Simulation summary

monoclinic intermetallic Ni$_{2}$Pd$_{5}$ (No. 12) by optPBE-vdW => magnetization M 0.5 μ_B/atom
monoclinic C$_{2}$H$_{6}$N$_{4}$Se$_{2}$ (No. 14), at 4.5 GPa by HSE06+D3 => calculated bandgap 1.8 eV
monoclinic NiLi$_{2}$CuO$_{4}$ (nickel lithium copper oxide) (No. 10) by GGA-PBEsol (remark: doubtful) => atomic volume 9 Å³ per atom
rhombohedral ZnCdSn$_{2}$O$_{6}$ (zinc cadmium tin oxide) (No. 146) by HSE06@PBE => calculated bandgap 2.7 eV
Au3Cu (I4/mmm) by r2SCAN+SOC => atomic volume 16 Å³ per atom [experiment: Au3Cu (Pm-3m): volume 15.76 Å³/atom (diffraction)]
triclinic BaSbH (No. 1), +1.5% biaxial strain in the (010) plane by GGA-PBEsol => atomic volume 28 Å³ per atom
SrHfTeO6 (P312) by DFT-LDA => ΔE$_{f}$ -2.7 eV/atom
CePt (Cmcm) by AM05 (remark: doubtful: it includes the strain energy of another functional's geometry) => ΔE$_{f}$ -1.0 eV/atom [experiment: formation enthalpy -207.6 kJ/mol (298 K, high temperature calorimetry)]
RuRh2Al3 (P4/mmm) by MACE-MPA-0 (machine-learned potential) => lowest ω$_{opt}$(Γ) (< 0 if imaginary) 112.9 cm-1
TaPd9Ga2 (I4/mmm), I4/mmm order with 56% unlike pairs by r2SCAN meta-GGA => ΔE$_{f}$ -0.5 eV/atom
Au2CuAs (P4/mmm) by RPA@r2SCAN => ΔE$_{f}$ 0.1 eV/atom
tetragonal intermetallic U$_{2}$Mo (No. 139) by HSE03 => mean density of states in a window of roughly ±0.2 eV centred on E$_{F}$ 1.656 states/eV per atom, average Fermi velocity 2.826 10⁵ m/s
IrPd2Ge4 (P-1) by r2SCAN meta-GGA => longest center-to-vertex distance in the Ge coordination polyhedron 2.654 Å
orthorhombic HfO$_{2}$ (hafnium oxide) (No. 60), +1.5% uniaxial strain along [001] by SevenNet-0 (machine-learned potential) => strain energy 1.817 meV atom⁻¹, σ (uniaxial, tension positive) 3.137 GPa
rhombohedral MgPb$_{3}$SnSe$_{5}$ (magnesium lead tin selenide) (No. 160), on the lattice of MgPb3SnS5 by GGA-PBEsol => mean density of states in a window of roughly ±0.2 eV centred on E$_{F}$ 0.037 states/eV per atom
tetragonal intermetallic PdNiInSn (No. 99), -3.6% uniaxial strain along [001] by DFT-LDA => mean density of states in a window of roughly ±0.2 eV centred on E$_{F}$ 0.381 states/eV per atom, average Fermi velocity 6.677 10⁵ m/s
MgZn5S6 (C222) by GGA-PBEsol => ΔE$_{f}$ -0.9 eV/atom
trigonal intermetallic Ni$_{7}$Pt$_{2}$ (No. 162) by EAM (force field) => Hill shear modulus 70.54 GPa, VRH Young's modulus 188.8 GPa, C$_{11}$ 311.3 GPa, C$_{12}$ 152.8 GPa, C$_{13}$ 125.6 GPa, C$_{33}$ 320.2 GPa
rhombohedral intermetallic PtPd$_{2}$Ni$_{4}$ (No. 160), spins alternating (11-20) planes by GGA-PBEsol => atomic volume 12 Å³ per atom
orthorhombic Zr$_{2}$TiCo$_{2}$Si$_{3}$ (zirconium titanium cobalt silicide) (No. 36), +2% biaxial strain in the (001) plane, other dimensions held by GGA-PBEsol => mean density of states in a window of roughly ±0.4 eV centred on E$_{F}$ 0.806 states/eV per atom, strain energy 14.41 meV atom⁻¹, average in-plane stress (tensile positive) 7.593 GPa
rhombohedral Al$_{2}$Ga$_{2}$BP$_{5}$ (No. 160), R3m order with 29% unlike pairs by GGA-PBEsol => calculated bandgap 0.8 eV
monoclinic Si (No. 12) by GGA-PBEsol => lowest ω$_{opt}$(Γ) (< 0 if imaginary) 67.20 cm-1
monoclinic Pb$_{3}$Zn$_{4}$Te$_{7}$ (lead zinc telluride) (No. 8) by GGA-PBEsol => atomic volume 34 Å³ per atom
Zn5CdSiO8 (Immm) by r2SCAN meta-GGA => E$_{onset}$ (α = 10 μm⁻¹) 3.793 eV, reflectance at 589 nm 12.48 %, refractive index n (λ = 589 nm) 2.092, extinction coefficient at 589 nm 0.005, refractive index n (λ = 193 nm) 1.965, extinction coefficient at 193 nm 0.672